Calculated properties

| Crystal | Space group | Case | lab value | Functional | Remark | Result |
|---|---|---|---|---|---|---|
| SnGeS2Se2 | #6 | 2D form, N = 3 layers | - | HSE06 | doubtful | ionisation energy 5.81 eV |
| SnTaBa2O6 | #225 | - | - | PBEsol | doubtful: the cell and its end members may not have kept one structure | formation energy referenced to the Pm-3m phases of BaSnO3 and BaTaO3 14.72 meV/atom |
| TaNbO5 | P2/m | H substituting for O (site 2 of 6), 1 in 20 | - | PBEsol | - | total magnetization of the cell 1 μB; largest local spin magnetic moment μ_spin 0.110 μB |
| D03 W3Ta(110) slab | - | film thickness 9.0 Å | - | LDA | - | E_surf 3.53 J m⁻² |
| NaK2Cl3 | #164 | - | - | PBEsol | - | theoretical largest eigenvalue gap in the neighborhood of the Fermi level 4.805 eV; theoretical occupied-unoccupied gap 4.805 eV |
| Re2YGeC | #63 | - | - | PW91 | - | D(E) averaged from about 0.4 eV below to about 0.4 eV above E_F 0.562 states/eV per atom |
| molybdenum mononitride (MoN) | #194 | Bi on the Mo site (Bi_Mo) (site 2 of 2), site fraction 1/16 | - | RPBE | doubtful: it includes the strain energy of another functional's geometry | substitution energy 5.65 eV |
| In2GaSbAs2 | P3m1 | (11-20) surface, 4.4 Å film | - | HSE06 | - | conduction band minimum below the vacuum level 3.48 eV |
| W2MoSi6 | C222 | (001) surface, 19.8 Å film | - | r2SCAN+rVV10 | - | work function φ 4.24 eV |
| Cd2SnO4 | Pbam | (010) surface, 14.9 Å film | - | HSE06@PBE | - | theoretical direct gap E_g,dir 1.896 eV |
| LuCsS2 | #194 | - | a = 3.98 Å | PBEsol | - | a 3.949 Å; length of lattice vector c 15.78 Å; crystal density 5.797 g/cm^3; nearest-neighbor distance averaged over all atoms 2.866 Å; shortest interatomic distance d_min 2.689 Å |
| InAlS3 | Cm | sheet, 2 layers | - | MACE-MPA-0+D3(BJ) (machine-learned potential) | - | cleavage energy 0.32 J m⁻² |